Simulation summary

With SevenNet-0 (machine-learned potential), we obtain for CoNi3Ge2Si2 (Pm) (remark: without LO-TO splitting) a highest-frequency Γ mode without LO–TO splitting of 351 cm⁻¹.
Calculations on GaBAsP (R3m) with LDA (remark: without LO-TO splitting) yield a highest-frequency Γ mode without LO–TO splitting of 726 cm⁻¹.
Calculations on GeSi2 (P3m1, trigonal) (-1.6% biaxial strain in the (11-20) plane) with PET-OMAD-S (machine-learned potential) (remark: without LO-TO splitting) yield a highest-frequency Γ mode without LO–TO splitting of 493 cm⁻¹.
Calculations on InGaSSe (P-6m2, hexagonal) (-3% uniaxial strain along [1-100]) with PET-OMat-S+D3(BJ) (machine-learned potential) (remark: without LO-TO splitting) yield a highest-frequency Γ mode without LO–TO splitting of 323 cm⁻¹.
Calculations on Cd2SeS (Pmn21, orthorhombic) (+1.5% biaxial strain in the (001) plane, other dimensions held) with GGA-PBE (remark: without LO-TO splitting) yield a highest-frequency Γ mode without LO–TO splitting of 250 cm⁻¹.
With GGA-PBEsol, we obtain for a sheet of WSeTe (remark: without LO-TO splitting) a highest-frequency Γ mode without LO–TO splitting of 284 cm⁻¹.
With GGA-PBE, we obtain for an isolated sheet of germanium(II) selenide (+3% biaxial strain in its plane) (remark: without LO-TO splitting) a highest-frequency Γ mode without LO–TO splitting of 235 cm⁻¹.
Calculations on NiCuAl6 (P-6m2, hexagonal) with PET-OMat-S (machine-learned potential) (remark: without LO-TO splitting) yield a highest-frequency Γ mode without LO–TO splitting of 343 cm⁻¹.
With GGA-PBE, we obtain for PtAu (P-6m2, hexagonal) (remark: without LO-TO splitting) a highest-frequency Γ mode without LO–TO splitting of 151 cm⁻¹.
With GGA-PBEsol, we obtain for Sr2HfTiO6 (I4/m, tetragonal) (remark: without LO-TO splitting) a highest-frequency Γ mode without LO–TO splitting of 817 cm⁻¹.
With GGA-PBE, we obtain for Cs2PdC2 (P-3m1, trigonal) (remark: without LO-TO splitting) a highest-frequency Γ mode without LO–TO splitting of 1814 cm⁻¹. In the lab, it shows a highest zone-centre phonon of 1841 cm⁻¹ (powder, Raman).
With MACE-MPA-0 (machine-learned potential), we obtain for W5Co3Pt2 (P4/mmm, tetragonal) (remark: without LO-TO splitting) a highest-frequency Γ mode without LO–TO splitting of 207 cm⁻¹.